DFT results

RuSb (space group Pnma)
functional: DFT (r2SCAN)
formation energy from the elements: -0.1 eV per atom

NbRbBr$_{3}$Cl$_{3}$ (space group R3)
functional: r2SCAN+rVV10
formation energy from the elements: -1.5 eV per atom

OsHfSi (space group P$\bar{6}$2m)
functional: rev-vdW-DF2
formation energy from the elements: -0.8 eV per atom

Au$_{3}$K$_{2}$RbAs$_{2}$ (space group R$\bar{3}$m)
functional: r2SCAN+rVV10
formation energy from the elements: -0.6 eV per atom

TlRbI$_{6}$ (space group Pmn2$_{1}$)
functional: r2SCANh
formation energy from the elements: -0.7 eV per atom

CdAc$_{2}$Se$_{4}$ (space group Fd$\bar{3}$m)
functional: r2SCAN+rVV10
formation energy from the elements: -1.7 eV per atom

Na2AuSb (space group Cmcm)
functional: DFT (r2SCAN)
formation energy from the elements: -0.5 eV per atom

ThK$_{2}$Sb$_{2}$ (space group P$\bar{3}$m1)
functional: r2SCAN+rVV10
formation energy from the elements: -0.7 eV per atom

PaFeSb (space group F-43m)
functional: DFT (r2SCAN)
formation energy from the elements: -0.3 eV per atom

ZnLi$_{3}$Si$_{2}$ (space group R3m)
functional: DFT (r2SCAN)
formation energy from the elements: -0.1 eV per atom

Bi$_{6}$TeO$_{12}$ (space group R$\bar{3}$)
functional: DFT (r2SCAN)
formation energy from the elements: -1.3 eV per atom

ordered K$_{0.5}$Na$_{0.5}$BeF$_{3}$ (space group C2/c)
functional: r2SCAN+rVV10
formation energy from the elements: -3.4 eV per atom

ScNiAsH (space group P-6m2)
functional: DFT (r2SCAN)
formation energy from the elements: -0.8 eV per atom

ordered Hf$_{0.5}$Ti$_{0.5}$O$_{2}$ (space group Pca2$_{1}$)
functional: DFT (r2SCAN)
formation energy from the elements: -3.5 eV per atom
experiment: HfTiO4 (orthorhombic alpha-PbO2 type, disordered, Pbcn): formation enthalpy -2034 kJ/mol, or -3.513 eV/atom (powder, 298 K, oxide-melt solution calorimetry with tabulated oxide enthalpies)

CsHg2ScCl6 (space group I-4m2)
functional: r2SCAN+rVV10
formation energy from the elements: -1.6 eV per atom

CaTl$_{2}$O$_{2}$ (space group R$\bar{3}$m)
functional: hybrid DFT (HSE06)
formation energy from the elements: -1.5 eV per atom